Calculations on vanadium(III) chloride (P-1, #2) with r2SCAN+U+rVV10 yield a formation energy of -1.50 eV per atom. Experimentally, VCl3 (R-3) has a formation enthalpy of -580.8 kJ/mol (298 K, standard value quoted from the CRC Handbook).
With DFT-PBE, we obtain for LiLa4CoO8 (Cmmm, #65) a formation energy of -2.83 eV per atom.
With r2SCAN+rVV10, we obtain for Li2MgCl4 (I-42m) a formation energy of -2.10 eV per atom.
Calculations on Sn3Ge2Sb2Te8 (P-3m1, #164) with r2SCAN+rVV10 yield a formation energy of -0.16 eV per atom.
With r2SCAN+U, we obtain for Lu2CoGaO6 (P31m) a formation energy of -2.79 eV per atom.
With DFT-PBE, we obtain for EuNiSi3 (I4mm, #107) a formation energy of -0.60 eV per atom.
With r2SCAN+rVV10, we obtain for potassium lutetium sulfide (R-3m, #166) a formation energy of -2.16 eV per atom.
With DFT-r2SCAN, we obtain for LaPt2Al2 (I4/mmm, #139) a formation energy of -1.21 eV per atom.
Calculations on Cs2MgF4 (I4/mmm, #139) with r2SCAN+rVV10 yield a formation energy of -3.40 eV per atom.
With DFT-r2SCAN, we obtain for Mn5Nb2O12 (R-3, #148) a formation energy of -2.36 eV per atom.
Calculations on Ba2Cd(CN)6 (C2) with DFT-r2SCAN yield a formation energy of -0.14 eV per atom.
Calculations on BaOs2Ir4P2 (I4/mmm, #139) (nonmagnetic calculation) with DFT-r2SCAN yield a formation energy of -0.52 eV per atom.